First-principles data

TiTa$_{2}$NbCo$_{8}$ [P3m1, No. 156] | SevenNet-l3i5 (machine-learned potential) | lowest optical-branch frequency at the BZ center (negative for an imaginary mode) 64.94 cm⁻¹
2H-SiC, +1% uniaxial strain along [0001] | PBE | lowest optical-branch frequency at the BZ center (negative for an imaginary mode) 257.4 cm⁻¹ | mean high-frequency relative permittivity 7.114 [measured: unstrained SiC (P63mc): electronic permittivity = 6.84 (along c, long-wavelength limit of Cauchy fit to measured indices)]
AgLiClBr [P3m1], +1% biaxial strain in the (10-10) plane | PET-OMAD-S (machine-learned potential) | lowest optical-branch frequency at the BZ center (negative for an imaginary mode) 37.76 cm⁻¹
β1-Ni$_{3}$Si | SevenNet-l3i5 (machine-learned potential) | lowest optical-branch frequency at the BZ center (negative for an imaginary mode) 160.8 cm⁻¹
CoRhAl$_{2}$ [P4/mmm, No. 123] | PBE | lowest optical-branch frequency at the BZ center (negative for an imaginary mode) 164.2 cm⁻¹
4H hexagonal Ag, +1.5% uniaxial strain along [1-100] | SCC-DFTB (tight binding) | lowest optical-branch frequency at the BZ center (negative for an imaginary mode) 30.85 cm⁻¹
Sr$_{2}$TiNbSe$_{6}$ [P4/mmm, No. 123] | PW91 | lowest optical-branch frequency at the BZ center (negative for an imaginary mode) -34.52 cm⁻¹
ordered TaSi$_{0.5}$Ge$_{0.5}$ [Pmm2, No. 25], +0.5% uniaxial strain along [010] | PBEsol | lowest optical-branch frequency at the BZ center (negative for an imaginary mode) 124.9 cm⁻¹
Ruddlesden-Popper Ba2ZrO4 [I4/mmm] | PBEsol | lowest optical-branch frequency at the BZ center (negative for an imaginary mode) 82.61 cm⁻¹ | mean high-frequency relative permittivity 4.573
In$_{3}$ScAl$_{2}$N$_{6}$ [P31m, No. 157] | PET-MAD-S 1.6 (machine-learned potential) | lowest optical-branch frequency at the BZ center (negative for an imaginary mode) 134.3 cm⁻¹
TiIrO4 [Cmmm], +2% uniaxial strain along [001] | PBEsol | lowest optical-branch frequency at the BZ center (negative for an imaginary mode) -116.0 cm⁻¹
Cs$_{2}$SiF$_{6}$ [Fm$\bar{3}$m, No. 225], -1% uniaxial strain along [111] | r2SCAN+D3(BJ) | lowest optical-branch frequency at the BZ center (negative for an imaginary mode) 69.02 cm⁻¹ | mean high-frequency relative permittivity 1.991 | n$_{∞}$ (orientational average) 1.411 | linear birefringence (e-ray index minus o-ray index) 0.000 [measured: unstrained Cs2SiF6 (Fm-3m): refractive index = 1.38 (at 589.3 nm)]
Zn$_{4}$OSe$_{3}$ [R3m, No. 160] | PBEsol | lowest optical-branch frequency at the BZ center (negative for an imaginary mode) -43.72 cm⁻¹
PbSi2N4 [P21/m] | PET-OMAD-S (machine-learned potential) | lowest optical-branch frequency at the BZ center (negative for an imaginary mode) 13.74 cm⁻¹
PtGeSTe [R3m, No. 160] | r²SCAN | lowest optical-branch frequency at the BZ center (negative for an imaginary mode) 80.34 cm⁻¹
PbTaO$_{3}$ [Pm$\bar{3}$m, No. 221], at 20 GPa | PBE | lowest optical-branch frequency at the BZ center (negative for an imaginary mode) 82.75 cm⁻¹
ordered In$_{0.4}$Ga$_{0.4}$Al$_{0.2}$Sb [R3m, No. 160], -0.75% biaxial strain in the (0001) plane | r²SCAN | lowest optical-branch frequency at the BZ center (negative for an imaginary mode) 28.34 cm⁻¹
CaF2-type CoSi$_{2}$ | PBEsol | lowest optical-branch frequency at the BZ center (negative for an imaginary mode) 341.7 cm⁻¹
Sb$_{2}$Te$_{3}$, 2D sheet, +0.5% biaxial strain in its plane | PET-MAD-S 1.6 (machine-learned potential) | lowest optical-branch frequency at the BZ center (negative for an imaginary mode) 46.40 cm⁻¹
CsCl-type CaTl [Pm$\bar{3}$m, No. 221], +2.25% shear strain between [001] and [110] | PET-OMat-S (machine-learned potential) | lowest optical-branch frequency at the BZ center (negative for an imaginary mode) 112.5 cm⁻¹
Fe4Co3Pd [P4/mmm] | EAM (force field) (remark: doubtful: it relaxed to a cell whose proportions differ from the given one's by over 8%) | lowest optical-branch frequency at the BZ center (negative for an imaginary mode) 82.27 cm⁻¹
PtAgIr3 [R3m] | PET-OMAD-S (machine-learned potential) | lowest optical-branch frequency at the BZ center (negative for an imaginary mode) 52.05 cm⁻¹
Zn2Mn2AsSb [P4mm] | PET-OMat-S (machine-learned potential) | lowest optical-branch frequency at the BZ center (negative for an imaginary mode) 49.06 cm⁻¹
Be2BiCl [P3m1] | PBE+D3(BJ) | lowest optical-branch frequency at the BZ center (negative for an imaginary mode) -220.7 cm⁻¹
Li$_{2}$InPb [Fm$\bar{3}$m, No. 225] | LDA | lowest optical-branch frequency at the BZ center (negative for an imaginary mode) 74.84 cm⁻¹
NbWAsP$_{3}$ [Cm, No. 8] | PBEsol | lowest optical-branch frequency at the BZ center (negative for an imaginary mode) 140.3 cm⁻¹
Hf$_{6}$ReGa$_{2}$ [P$\bar{6}$2m, No. 189] | PET-OMat-S (machine-learned potential) | lowest optical-branch frequency at the BZ center (negative for an imaginary mode) 54.22 cm⁻¹
Sc$_{3}$GaC [Pm$\bar{3}$m, No. 221] | PBEsol | lowest optical-branch frequency at the BZ center (negative for an imaginary mode) 134.6 cm⁻¹
AlCu [P4/mmm], -2.25% uniaxial strain along [110], other dimensions held | PBEsol | lowest optical-branch frequency at the BZ center (negative for an imaginary mode) 225.2 cm⁻¹
ScAl$_{2}$N$_{3}$ [P6$_{3}$mc, No. 186], +2.25% shear strain between [1-100] and [11-20] | r²SCAN | lowest optical-branch frequency at the BZ center (negative for an imaginary mode) 72.92 cm⁻¹ | mean high-frequency relative permittivity 5.063 | n$_{∞}$ (orientational average) 2.250
MgSn7O8 [I4mm] | MACE-MPA-0+D3(BJ) (machine-learned potential) | lowest optical-branch frequency at the BZ center (negative for an imaginary mode) 27.67 cm⁻¹
PtSe$_{2}$, 2D sheet, +3% biaxial strain in its plane | r²SCAN | lowest optical-branch frequency at the BZ center (negative for an imaginary mode) 173.2 cm⁻¹